Band gap, by material and method

### PdRhO2 delafossite
| source | value | notes |
|---|---|---|
| MS-PBEl | 0.00 eV | calculated |
| LAK | 0.00 eV | calculated |
| PBE | 0.00 eV | calculated |
| WC | 0.00 eV | calculated |
| r2SCAN | 0.00 eV | calculated |
| measured | 0 eV | metallic, no gap |

### chalcopyrite CuInS2
| source | value | notes |
|---|---|---|
| HSE06 | 1.23 eV | calculated |
| GW (G0W0@HSE06) | 1.04 eV | calculated |
| PBE0 | 1.94 eV | calculated |
| r2SCAN | 0.36 eV | calculated |
| PBEsol | 0.00 eV | calculated |
| measured | 1.54 eV | chalcopyrite, 298 K |

### LaOBr (P4/nmm)
| source | value | notes |
|---|---|---|
| PBEsol | 3.56 eV | calculated |
| HSE06 | 5.29 eV | calculated |
| revPBE+D3 | 3.68 eV | calculated |
| PBE | 3.93 eV | calculated |
| r2SCAN | 4.30 eV | calculated |
| measured | 5.35 eV | powder, diffuse reflectance |

### Fe3Ga4 (C2/m)
| source | value | notes |
|---|---|---|
| r2SCAN | 0.00 eV | calculated |
| measured | 0 eV | a metal, no gap |

### ThIrSi (I41md)
| source | value | notes |
|---|---|---|
| r2SCAN | 0.00 eV | calculated |
| PBE | 0.00 eV | calculated |
| r²SCAN+rVV10 | 0.00 eV | calculated |
| measured | 0 eV | tetragonal, a metal, no gap |

### β-TaON (P21/c)
| source | value | notes |
|---|---|---|
| GW (G0W0@r²SCAN) | 3.04 eV | calculated |
| LDA | 1.82 eV | calculated |
| HSE06 | 3.14 eV | calculated |
| mBJ | 3.06 eV | calculated |
| r2SCAN | 2.34 eV | calculated |
| measured | 2.4 eV | powder, diffuse reflectance |
| measured | 2.5 eV | - |
| measured | 2.29 eV | - |
| measured | 2.37 eV | powder, optical |

### OsSb2 (Pnnm)
| source | value | notes |
|---|---|---|
| PBE | 0.34 eV | calculated |
| LDA | 0.31 eV | calculated |
| r2SCAN | 0.49 eV | calculated |
| PBEsol | 0.31 eV | calculated |
| PBE0 | 1.47 eV | calculated |
| measured | 0.21 eV | optical gap, at 298 K, by diffuse reflectance |
| measured | 0.2 eV | - |

### FePSe3 (R-3)
| source | value | notes |
|---|---|---|
| r2SCAN | 0.55 eV | calculated |
| r²SCAN+rVV10 | 0.70 eV | calculated |
| measured | 1.3 eV | optical gap, at an unstated temperature, on a bulk crystal |

### LiI (Fm-3m)
| source | value | notes |
|---|---|---|
| LDA | 4.28 eV | calculated |
| HSE06 | 5.30 eV | calculated |
| GW (G0W0@r²SCAN) | 6.33 eV | calculated |
| r2SCAN | 5.01 eV | calculated |
| GW (G0W0@LDA) | 6.11 eV | calculated |
| measured | 6.4 eV | - |
| measured | 6.1 eV | rock salt, mostly low-temperature values |
| measured | 5.9 eV | - |
| measured | 5.94 eV | optical gap, lowest exciton peak |

### cubic Laves phase LuCo2 (Fd-3m)
| source | value | notes |
|---|---|---|
| r2SCAN | 0.00 eV | calculated |
| LDA | 0.00 eV | calculated |
| PBEsol | 0.00 eV | calculated |
| PBE | 0.00 eV | calculated |
| measured | 0 eV | a metal, no gap |

### AuCu3-type TmIn3
| source | value | notes |
|---|---|---|
| r2SCAN | 0.00 eV | calculated |
| LDA | 0.00 eV | calculated |
| PBEsol+U | 0.00 eV | calculated |
| PBEsol | 0.00 eV | calculated |
| HSE06 | 0.00 eV | calculated |
| measured | 0 eV | metallic, no gap |

### Ca2NiOsO6 (P21/c)
| source | value | notes |
|---|---|---|
| PBE | 0.00 eV | calculated |
| r²SCANh | 0.74 eV | calculated |
| r²SCAN+U | 0.00 eV | calculated |
| r2SCAN | 0.00 eV | calculated |
| HSE06 | 0.97 eV | calculated |
| measured | 0.33 eV | polycrystal, transport gap from activated four-probe dc conductivity |